Ni2CsSe2 (I4/mmm): theory against experiment

Lattice constant a: experiment: 3.988 Å (powder X-ray diffraction) | calculated: PBE 4.038 Å
Lattice constant c: experiment: 14.419 Å (powder X-ray diffraction) | calculated: PBE 14.39 Å
Band gap: experiment: 0 eV (metallic, no gap) | calculated: LAK 0.00 eV; PBE 0.00 eV; r2SCAN+rVV10 0.00 eV